We ran r2SCAN+rVV10 on Pr2Cd3Sb4 [#7] and found that its atomic volume is 30.6 Å3/atom.
We ran r2SCAN+U on AlV3O6 [#206] and found that its atomic volume is 10.0 Å3/atom.
When BiMoS3 [#38] is calculated with r2SCAN+rVV10, the atomic volume is 21.1 Å3/atom.
When Cr5Te6 [#162] is calculated with DFT (r2SCAN), the atomic volume is 24.6 Å3/atom.
When ZrTa2Zn [#216] is calculated with DFT (r2SCAN), the atomic volume is 18.1 Å3/atom.
When Sr4ZnO5 [#63] is calculated with DFT (r2SCAN), the atomic volume is 16.5 Å3/atom.
We ran DFT (r2SCAN) on Cr2MnGe [#225] (no spin) and found that its atomic volume is 11.7 Å3/atom.
We ran r2SCAN+rVV10 on rock-salt barium telluride and found that its atomic volume is 43.3 Å3/atom. In the lab, it shows a volume of 42.62 Å³/atom (diffraction).
We ran r2SCAN+rVV10 on Al2HfSe5 [P63mc] and found that its atomic volume is 23.8 Å3/atom.
We ran DFT (r2SCAN) on Mg2Ga2O5 [#2] and found that its atomic volume is 9.9 Å3/atom.
When Hf4Zr3N [#1] is calculated with DFT (r2SCAN), the atomic volume is 20.2 Å3/atom.
When Zr2RuO6 [I4/mmm] is calculated with DFT (r2SCAN), the atomic volume is 10.0 Å3/atom.
When La4NiTi2N7 [#131] is calculated with DFT-PBEsol, the atomic volume is 14.8 Å3/atom.
When Sc2SbTe3 [#11] is calculated with r2SCAN+rVV10, the atomic volume is 29.8 Å3/atom.
We ran DFT (r2SCAN) on YNiRuIr [#8] and found that its atomic volume is 16.3 Å3/atom.
When K2SnTe3 [C2/m] is calculated with DFT (r2SCAN), the atomic volume is 45.2 Å3/atom. Experimentally, K2SnTe3 (Cmce) has a volume of 36.01 Å³/atom (170 K, diffraction).
We ran hybrid DFT (HSE06) on TlFeO(CO3) [#62] and found that its atomic volume is 13.3 Å3/atom.
When CoGaAl2 [#8] (no spin) is calculated with DFT (r2SCAN), the atomic volume is 14.3 Å3/atom.
We ran DFT (r2SCAN) on CaIr5Si3 [#63] and found that its atomic volume is 16.4 Å3/atom.
We ran DFT (r2SCAN) on Mn2AlSn3Si3 [Cmmm] and found that its atomic volume is 18.1 Å3/atom.
We ran DFT (LDA) on Ti5Sn [P-3m1] and found that its atomic volume is 16.6 Å3/atom.
We ran r2SCAN+U on La9Ni5O19 [#42] and found that its atomic volume is 14.3 Å3/atom.
When AuSn2SiAs3 [#1] is calculated with r2SCAN+rVV10, the atomic volume is 23.0 Å3/atom.
We ran r2SCAN+rVV10 on AuTaWTe5 [#186] and found that its atomic volume is 26.4 Å3/atom.